DFT results

Cd<sub>5</sub>S<sub>3</sub>SeTe(100) surface (Imm2), 6.4 Å thick | PBEsol | computed bandgap: 1.16 eV
WSSe (Pnnm) | sX-LDA | computed bandgap: 1.19 eV; vs experiment: WSSe (P3m1): optical gap 1.9 eV (film, 1 layer, 0 K, photoluminescence)